First-principles data

iron monoaluminide (No. 221)
functional: PBEsol
density of states within about 0.2 eV of the Fermi level: 1.123 states/eV per atom
mean Fermi velocity: 3.144 10⁵ m/s
spin polarisation near the Fermi level: -72.74 %
largest spin moment on one atom: 0.686 μB
energy relative to the Pnma structure: -79.22 meV/atom
measured: ordered moment = 0 μB (for Fe)

Ge1 Sb1 Ti6 (No. 200)
functional: MACE-MPA-0 (machine-learned potential)
longitudinal speed of sound in a polycrystal: 5.682 km/s
transverse speed of sound in a polycrystal: 2.981 km/s
elastic Debye temperature: 389.2 K

Cr1 Nb3 (No. 71)
functional: HSE06
calculated band gap: 0.00 eV

Bi1 S6 Sb1 Sc2 (No. 8)
functional: r2SCAN+rVV10+SOC
calculated smallest direct gap: 0.981 eV

Al2 Hf1 O6 Sr1 (No. 155)
functional: PBEsol
formation energy: -3.06 eV/atom

Ca1 Se2 Y1 (No. 166), ε_biax = +4.5% in the (0001) plane
functional: LDA
density of states within about 0.2 eV of the Fermi level: 0.411 states/eV per atom
mean Fermi velocity: 5.817 10⁵ m/s
energy relative to the unstrained cell: 30.71 meV/atom
mean in-plane stress, positive in tension: 4.547 GPa

ordered AlAs0.875Sb0.125 (No. 146)
functional: PBEsol
elastic constant C33: 128.9 GPa
elastic constant C44: 39.54 GPa
median energy of the optical transitions: 3.249 eV
Poisson's ratio (Hill average): 0.255
Vickers hardness (empirical estimate): 6.096 GPa
longitudinal speed of sound in a polycrystal: 5.441 km/s

W2Co2NiRh (C2), +1.6% biaxial strain in the (001) plane, other dimensions held
functional: r2SCAN
mean distance to the nearest neighbour: 2.593 Å
shortest distance from Co to its first shell of neighbours: 2.573 Å
longest distance from Co to its first shell of neighbours: 2.781 Å

Hf1 S6 Sn2 (No. 12), cell parameters taken from HfSn2Se6
functional: r2SCAN+D3(BJ)
mean distance to the nearest neighbour: 2.592 Å
mean distance from the S site to its 3 nearest neighbours: 2.605 Å

Mg1 Pb1 Sn2 Te4 (No. 74), Imma configuration, 62% heteroatomic pairs
functional: GAM
energy relative to the P2/m order: 1.003 meV/atom

Be1 Hg2 S5 Zn2 (No. 20)
functional: HSE12s
calculated smallest direct gap: 1.843 eV

As1 F1 S3 (No. 7)
functional: HSE06+D3
calculated band gap: 2.62 eV

Ni6Al5Sn (Cmmm)
functional: r2SCAN
volume: 12.3 Å³/atom

Au1 In1 Pd4 (No. 65)
functional: PBEsol
formation energy: -0.31 eV/atom

La2Ni4GeSb3 (P-4m2)
functional: HSE06
remark: doubtful
density of states within about 0.2 eV of the Fermi level: 0.371 states/eV per atom

Mo2ZnC (R-3m)
functional: PET-OMAD-S (machine-learned potential)
shear modulus (Hill average): 72.14 GPa
Young's modulus (Hill average): 189.8 GPa
elastic constant C11: 287.3 GPa
elastic constant C12: 102.4 GPa
elastic constant C13: 126.6 GPa
elastic constant C33: 258.8 GPa